DFT results

1. CaRu2ZrO6 (R32): DFT-PBEsol atomic volume 10.8 Å³ per atom
2. SbVC2, ultrathin sheet: PET-MAD-S 1.6 (machine-learned potential) minimum optical phonon frequency ω_min at the Γ point (imaginary modes negative) 100.4 cm^-1
3. ilmenite-type ZnGeO3 (R-3): DFT-PBE calculated Eg^dir 2.245 eV
4. Sn2S3Se (P3m1), (0001) biaxial strain, ε = +2%: PBE+D3(BJ) electron effective mass m* 0.35 mₑ
5. GaAlN2O8 (C2): SevenNet-l3i5 (machine-learned potential) atomic volume 11.3 Å³ per atom
6. Mg4HfSiO8 (C2/m), at 16 gigapascals: DFT-PBE atomic volume 10.0 Å³ per atom
7. CrNbO4 (I-4m2): DFT-PBEsol net magnetization 0.49 Bohr magnetons per atom
8. Pt (Im-3m): DFT-PBEsol density of states within about 0.2 eV of the Fermi energy 0.999 states/eV per atom, mean Fermi velocity ⟨vF⟩ 6.640 10⁵ m/s
9. Cu2InScO4 (P-3m1): DFT-PBEsol (remark: doubtful) harmonic mean of the directional hole effective masses 2.162 mₑ
10. Hf3Nb3Al2C4 (P3m1), at 4 gigapascals: DFT-PBE density of states within about 0.4 eV of the Fermi energy 0.310 states/eV per atom
11. KScTi2O6 (Amm2): DFT-PBEsol calculated bandgap 2.40 eV
12. ScBN2 (P3m1), at 4 gigapascals: HSEsol calculated Eg^dir 3.046 eV
13. Ni9Pt2Pd (P4/mmm): EAM (force field) bulk modulus 197 GPa
14. Ge2SSe3 (C2): DFT (r2SCAN) calculated Eg^dir 2.365 eV
15. Ti3PtSi4 (Pm), -1.5% uniaxial strain along [001]: DFT (r2SCAN) density of states within about 0.2 eV of the Fermi energy 0.566 states/eV per atom, total energy per atom referenced to zero strain 1.041 meV per atom, uniaxial normal stress (compression negative) -1.340 GPa
16. Nd2O2Se (P-3m1): DFT-PBEsol atomic volume 18.4 Å³ per atom [lab value: volume = 19.12 Å³/atom (diffraction)]
17. LiCo6P4 (P-6m2), (11-20) biaxial strain, ε = -1%: DFT-PBE unit-cell parameter a 6.498 Å, lattice parameter c 3.297 Å, density ρ 6.615 g/cm3, average nearest-neighbor distance 2.245 Å, smallest first-neighbour distance of cobalt 2.159 Å, longest Co–X distance (X = first-shell neighbor) 2.621 Å
18. LiGaCl4, ultrathin sheet: DFT-PBE ionization energy 7.84 eV
19. 14H-SiC (P3m1), +2% biaxial strain in the (0001) plane: DFT-PBE (remark: doubtful: the result may have an error that comes from the set-up or the analysis) electron effective mass m* 0.45 mₑ [lab value: unstrained SiC (α, wurtzite, P63mc): electron mass = 0.6 m_e]
20. InSbNi2O6 (R3), (0001) biaxial strain, ε = +2%: DFT-PBEsol (remark: doubtful: the gap is so narrow that the bands may be crossed or inverted) calculated Eg^dir 0.168 eV
21. Ti3Fe4Al4 (Immm): DFT-PBE E_f -0.16 eV per atom
22. cubic SrCoO3, (001) biaxial strain, ε = -0.5%: DFT-PBEsol density ρ 6.004 g/cm3, average nearest-neighbor distance 2.041 Å, smallest first-neighbour distance of strontium 2.660 Å, longest Sr–X distance (X = first-shell neighbor) 2.674 Å, out-of-plane strain normal to (001) 0.540 % [lab value: unstrained SrCoO3 (perovskite, Pm-3m): density = 5.605 g/cm³ (from unit-cell volume)]
23. ScAl3N4 (Cm), (100) biaxial strain, ε = +1%: vdW-DF2 (remark: doubtful) electron effective mass m* 1.14 mₑ
24. HfTiN (Cmmm), -2% uniaxial deformation along [010]: DFT-PBEsol unit-cell parameter a 6.980 Å, b 7.341 Å, lattice parameter c 3.138 Å, density ρ 9.930 g/cm3, average nearest-neighbor distance 2.113 Å, smallest first-neighbour distance of nitrogen 2.097 Å
25. Cu (Fm-3m): DFT-PBE bulk modulus 135 GPa [lab value: bulk modulus = 137.8 GPa]
26. WMoSeTe2S (P3m1), (0001) biaxial strain, ε = +0.5%: DFT-PBEsol (remark: doubtful: it includes the strain energy of another functional's geometry) total energy per atom referenced to zero strain 1.042 meV per atom
27. MgCd2HgS4 (Cm), with the lattice vectors of MgCd2HgSe4: DFT-PBEsol average nearest-neighbor distance 2.605 Å, ⟨d⟩ from the S site to its 4 NNs 2.626 Å
28. face-centered cubic Ni, FM ordering: DFT-PBE density of states within about 0.4 eV of the Fermi energy 1.490 states/eV per atom, spin polarization around the Fermi energy -65.33 %, largest single-site spin moment (m_max) 0.664 μ_B [lab value: Ni (Fm-3m): ordered moment = 0.62 μB (for Ni, neutron scattering)]
29. CsPbCl2Br (P4/mmm): DFT (LDA) calculated bandgap 1.71 eV [lab value: CsPbCl2Br (alloy, Pnma): band gap = 2.88 eV]
30. Hf3SSe4Te (P3m1): PBE+D3(BJ) atomic volume 24.5 Å³ per atom
31. collinsite (Ca2MgH4P2O10), (001) biaxial strain, ε = -2%: MACE-MPA-0 (machine-learned potential) atomic volume 9.9 Å³ per atom [lab value: unstrained Ca2MgH4P2O10 (P-1): volume = 9.77 Å³/atom (diffraction)]
32. Pb3As2O8 (C2): DFT (r2SCAN) calculated Eg^dir 3.923 eV